DFT results

fct FePt, pressure: 3 GPa by DFT (LDA) => magnetic moment 1.53 μB/atom [lab value: FePt (P4/mmm) at ambient pressure: net moment 1.7 μB/atom]
Au2In [I4/mmm, No. 139] by AM05 => density of states within about 0.2 eV of the Fermi level 0.325 states/eV per atom, mean Fermi velocity 11.23 10⁵ m/s, shear modulus (Hill average) 18.79 GPa, Young's modulus (Hill average) 53.35 GPa, elastic constant C11 110.8 GPa, elastic constant C12 96.09 GPa